{"formula": "Pb2CdSnS4", "sg": "Pmm2, #25", "xc": "DFT (r2SCAN)", "lattice constant a [Å]": 4.073, "unit-cell parameter b [Å]": 5.855, "lattice parameter c [Å]": 8.231, "density [g cm⁻³]": 6.546, "average nearest-neighbor distance [Å]": 2.828}
{"formula": "barium metaniobate", "sg": "Pmma, #51", "xc": "DFT (r2SCAN)", "lattice constant a [Å]": 10.50, "unit-cell parameter b [Å]": 3.923, "lattice parameter c [Å]": 6.162, "density [g cm⁻³]": 5.483, "average nearest-neighbor distance [Å]": 2.053, "observed": "BaNb2O6 (orthorhombic): density = 5.44 g/cm³ (298 K)"}
{"formula": "CdSn2ZnO4", "sg": "Imm2, #44", "xc": "r2SCAN+rVV10", "lattice constant a [Å]": 5.433, "unit-cell parameter b [Å]": 5.601, "lattice parameter c [Å]": 8.616, "density [g cm⁻³]": 6.070, "average nearest-neighbor distance [Å]": 2.088}
{"formula": "Ti2CoAl4", "sg": "Cm", "xc": "DFT (r2SCAN)", "lattice constant a [Å]": 9.975, "unit-cell parameter b [Å]": 3.029, "lattice parameter c [Å]": 6.943, "density [g cm⁻³]": 4.204, "average nearest-neighbor distance [Å]": 2.560, "β (conventional cell) [degrees]": 98.60}
{"formula": "ScHfCoZn", "sg": "P4mm, #99", "case": "spins alternating (100) planes", "xc": "DFT-PBEsol", "lattice constant a [Å]": 3.209, "lattice parameter c [Å]": 6.343, "density [g cm⁻³]": 8.841, "average nearest-neighbor distance [Å]": 2.717}
{"formula": "IrCuAl2", "sg": "Cmme, #67", "case": "-2.4% uniaxial strain along [010]", "xc": "DFT (r2SCAN)", "lattice constant a [Å]": 5.101, "unit-cell parameter b [Å]": 7.862, "lattice parameter c [Å]": 5.237, "density [g cm⁻³]": 9.796, "average nearest-neighbor distance [Å]": 2.522, "minimum first-shell distance around Al [Å]": 2.514, "observed": "IrCuAl2 (Cmme): a = 5.065 Å (X-ray powder diffraction, on the paper's own axes)"}
{"formula": "MgHg3S4", "sg": "R3m, #160", "case": "+1.5% biaxial strain in the (11-20) plane", "xc": "DFT (r2SCAN)", "lattice constant a [Å]": 4.184, "lattice parameter c [Å]": 41.14, "density [g cm⁻³]": 6.118, "average nearest-neighbor distance [Å]": 2.533, "minimum first-shell distance around S [Å]": 2.465, "distance from sulfur to the furthest atom in its first coordination sphere [Å]": 2.586}
{"formula": "Sr2FeNbO6", "sg": "C2/m", "case": "-1.2% uniaxial strain along [010]", "xc": "hybrid DFT (HSE06)", "remark": "not the ground state", "lattice constant a [Å]": 9.724, "unit-cell parameter b [Å]": 5.531, "lattice parameter c [Å]": 5.637, "density [g cm⁻³]": 5.645, "average nearest-neighbor distance [Å]": 2.089, "minimum first-shell distance around Fe [Å]": 2.002}
{"formula": "Pd9CuSn2", "sg": "P4/mmm, #123", "case": "-1% uniaxial strain along [110]", "xc": "DFT (r2SCAN)", "lattice constant a [Å]": 3.968, "lattice parameter c [Å]": 11.78, "density [g cm⁻³]": 11.27, "average nearest-neighbor distance [Å]": 2.757, "minimum first-shell distance around Sn [Å]": 2.793, "distance from tin to the furthest atom in its first coordination sphere [Å]": 2.854}
{"formula": "Pt3ZrTeSe7", "sg": "P3m1", "case": "-1.5% uniaxial strain along [11-20]", "xc": "r2SCAN+D3(BJ)", "lattice constant a [Å]": 3.771, "lattice parameter c [Å]": 22.38, "density [g cm⁻³]": 8.251, "average nearest-neighbor distance [Å]": 2.569, "minimum first-shell distance around Se [Å]": 2.511, "distance from selenium to the furthest atom in its first coordination sphere [Å]": 2.696}
{"formula": "CaTiSeO6", "sg": "P312", "xc": "DFT (r2SCAN)", "lattice constant a [Å]": 5.006, "lattice parameter c [Å]": 5.002, "density [g cm⁻³]": 4.021, "average nearest-neighbor distance [Å]": 1.886}
{"formula": "RhNiCu2Al4", "sg": "Imm2, #44", "xc": "DFT (r2SCAN)", "lattice constant a [Å]": 5.869, "unit-cell parameter b [Å]": 5.883, "lattice parameter c [Å]": 11.78, "density [g cm⁻³]": 6.477, "average nearest-neighbor distance [Å]": 2.530}